Compound & Symmetry & Case & lab value & Theory & Remark & Result \\
\hline
sodium aluminum silicide (NaAlSi) & P4/nmm & neutral Na-on-Al antisite defect, 24-atom supercell & - & r2SCAN meta-GGA & - & density of states within about 0.4 eV of the Fermi level 0.203 states/eV per atom \\
β-PbO & Pbcm & sheet, 1 layer & bulk PbO (P4/nmm): smallest direct gap 2.84 eV (300 K, optical absorption) & rev-vdW-DF2 & - & theoretical smallest direct gap 2.669 eV \\
δ′-Ti2N & I41/amd & neutral Ti interstitial, 30-atom cell & - & DFT (PBEsol) & - & density of states within about 0.4 eV of the Fermi level 0.552 states/eV per atom \\
lithium gold germanide (Li$_2$AuGe) & F-43m & neutral Li vacancy (next to 4 Ge and 4 Li), 32-atom supercell & - & r2SCAN meta-GGA & - & mean outward shift of the defect site's first shell of neighbours -0.147 Å; largest shift of a host atom 0.240 Å \\
ordered Ga$_{0.8}$Al$_{0.2}$P$_{0.2}$As$_{0.8}$ & Imm2 & - & - & DFT (PBEsol) & without LO-TO splitting & highest zone-center phonon 412 cm⁻¹ \\
(010) beta-PtI$_2$ surface & - & film 8.5 angstroms in thickness & - & HSE06 hybrid DFT & doubtful: the step to a band edge, which was taken from another method's bands, may not hold here & theoretical band gap 0.8 eV \\
CrB-type CaSi & - & - & - & DFT (PBE) & - & density of states within about 0.4 eV of the Fermi level 0.415 states/eV per atom \\
sodium copper selenide (NaCuSe) & P4/nmm & (100) surface, film 6.0 angstroms in thickness & - & r2SCAN meta-GGA & - & ionization energy 3.6 eV \\